Task: estimate the MACE-MPA-0 (machine-learned potential) result for Bi$_2$FeAlO$_6$ (space group R3) (+3% uniaxial deformation along [0001]).
Answer: volume per atom 13 Å³ per atom

In the lab, unstrained CdGeP2 (I-42d) shows a volume of 22.15 Å³/atom (diffraction).
Q: What does PET-OMat-S (machine-learned potential) give for cadmium germanium phosphide (space group R3m) (-3% equibiaxial strain in (0001))?
A: The volume per atom is 23 Å³ per atom.

Task: estimate the revPBE result for BaZrIn6 (space group P4/mmm) (+1% uniaxial strain along [001]).
Answer: volume per atom 28 Å³ per atom

Task: estimate the PET-OMat-S (machine-learned potential) result for NbWO5 (space group I4mm) (at 1.5 GPa).
Answer: volume per atom 19 Å³ per atom

Q: What does DFT (r2SCAN) give for YLuAl2O6 (space group I-42m)?
A: The volume per atom is 10 Å³ per atom.

Task: estimate the DFT (LDA) result for Co$_3$Sn$_3$Si (space group Cm) (-1% equibiaxial strain in (001)).
Answer: volume per atom 16 Å³ per atom

Q: What does MACE-MPA-0 (machine-learned potential) give for ordered Ga$_{0.25}$Al$_{0.75}$As (space group Pmm2) (remark: doubtful: it relaxed to a cell whose proportions differ from the given one's by over 8%)?
A: The volume per atom is 22 Å³ per atom.

Measurements on Mo (Im-3m) find a volume of 15.58 Å³/atom (diffraction).
Q: What does PW91 give for face-centered cubic molybdenum?
A: The volume per atom is 16 Å³ per atom.

Q: What does MACE-MPA-0 (machine-learned potential) give for Ag$_2$BiAsSnS$_6$ (space group P312)?
A: The volume per atom is 22 Å³ per atom.

In experiments on Pb (P63/mmc), the volume is 29.31 Å³/atom (diffraction).
Q: What does DFT-PBEsol give for hcp metallic lead (space group P6$_3$/mmc)?
A: The volume per atom is 30 Å³ per atom.

Q: What does PET-OMat-S (machine-learned potential) give for spinel ZnIn2O4 (space group Fd-3m)?
A: The volume per atom is 13 Å³ per atom.

Experimentally, unstrained GaN (P63mc) has a volume of 11.52 Å³/atom (diffraction).
Task: estimate the PET-MAD-S 1.6+D3(BJ) (machine-learned potential) result for wurtzite gallium(III) nitride (space group P6$_3$mc) (-1% uniaxial deformation along [0001]).
Answer: volume per atom 11 Å³ per atom

Q: What does PET-MAD-S 1.6 (machine-learned potential) give for ordered Cd$_{0.25}$Hg$_{0.25}$Zn$_{0.5}$S (space group Cm) (-3% equibiaxial strain in (100))?
A: The volume per atom is 22 Å³ per atom.

Q: What does PET-OMat-S (machine-learned potential) give for ordered KTa$_{0.5}$Nb$_{0.5}$O$_3$ (space group P4/mmm) (+1.2% uniaxial deformation along [001])?
A: The volume per atom is 13 Å³ per atom.

Task: estimate the MACE-MPA-0 (machine-learned potential) result for MgAu$_4$Sn (space group F$\bar{4}$3m).
Answer: volume per atom 21 Å³ per atom

Task: estimate the AM05 result for PbZnTe2 (space group I4/mcm) (at 4 GPa).
Answer: volume per atom 26 Å³ per atom

Q: What does DFT-PBE give for Cd3HgSe2Te2 (space group Pmm2)?
A: The volume per atom is 33 Å³ per atom.

Q: What does SevenNet-l3i5 (machine-learned potential) give for IrCo$_5$ (space group Amm2)?
A: The volume per atom is 12 Å³ per atom.

When PbSnO3 (Fd-3m) at ambient pressure is measured, the volume is 15.39 Å³/atom (diffraction).
Q: What does MACE-MPA-0 (machine-learned potential) give for cubic perovskite lead metastannate (space group Pm$\bar{3}$m) (pressure: 5 GPa)?
A: The volume per atom is 14 Å³ per atom.

Measurements on unstrained KYF4 (P32) find a volume of 15.83 Å³/atom (293 K, diffraction).
Q: What does DFT-PBEsol give for potassium yttrium tetrafluoride (space group R$\bar{3}$m) (-3.6% uniaxial deformation along [11$\bar{2}$0])?
A: The volume per atom is 15 Å³ per atom.

When NiBr2 (R-3m) is measured, the volume is 24.21 Å³/atom (diffraction).
Q: What does CHGNet 0.3.0+D3(BJ) (machine-learned potential) give for nickel dibromide (space group R$\bar{3}$m)?
A: The volume per atom is 22 Å³ per atom.

Q: What does DFT-PBE give for In$_2$GaN$_2$As (space group P3m1) (-2% uniaxial deformation along [0001])?
A: The volume per atom is 18 Å³ per atom.

As measured, unstrained Tl2As2SnS6 (P-3) has a volume of 25.17 Å³/atom (diffraction).
Q: What does DFT (r2SCAN) give for Tl2As2SnS6 (space group P-3) (+1.2% biaxial strain in the (0001) plane)?
A: The volume per atom is 26 Å³ per atom.

In the lab, unstrained SiC (6-layer polytype, P63mc) shows a volume of 10.36 Å³/atom (diffraction).
Task: estimate the DFT-PBEsol result for 6H-silicon carbide (space group P6$_3$mc) (+1.5% uniaxial deformation along [0001]).
Answer: volume per atom 11 Å³ per atom

Task: estimate the DFT-PBEsol result for Sc$_5$InN$_6$ (space group C2/m).
Answer: volume per atom 11 Å³ per atom

Task: estimate the SevenNet-0 (machine-learned potential) result for La$_2$NiZnSb$_4$ (space group P$\bar{4}$m2) (-2.4% equibiaxial strain in (110)).
Answer: volume per atom 25 Å³ per atom

Q: What does PBE+U give for Rb$_3$FeV$_2$O$_8$ (space group P$\bar{3}$m1)?
A: The volume per atom is 17 Å³ per atom.

Q: What does DFT-PBEsol give for Au$_3$In$_4$Sn$_2$ (space group P$\bar{3}$m1) (P$\bar{3}$m1-type order, 33% pairs of dissimilar atoms)?
A: The volume per atom is 24 Å³ per atom.

Q: What does AM05 give for IrCo3 (space group Pm-3m) (remark: doubtful)?
A: The volume per atom is 11 Å³ per atom.

Q: What does DFT-PBE give for HfNbTi$_2$O$_8$ (space group Cm) (+1.5% equibiaxial strain in (001))?
A: The volume per atom is 14 Å³ per atom.

Task: estimate the optB88-vdW result for NbWTe4 (space group P-6m2).
Answer: volume per atom 27 Å³ per atom

Task: estimate the DFT-PBEsol result for NaBiTiSnO6 (space group R3) (-1% uniaxial strain along [11-20]).
Answer: volume per atom 12 Å³ per atom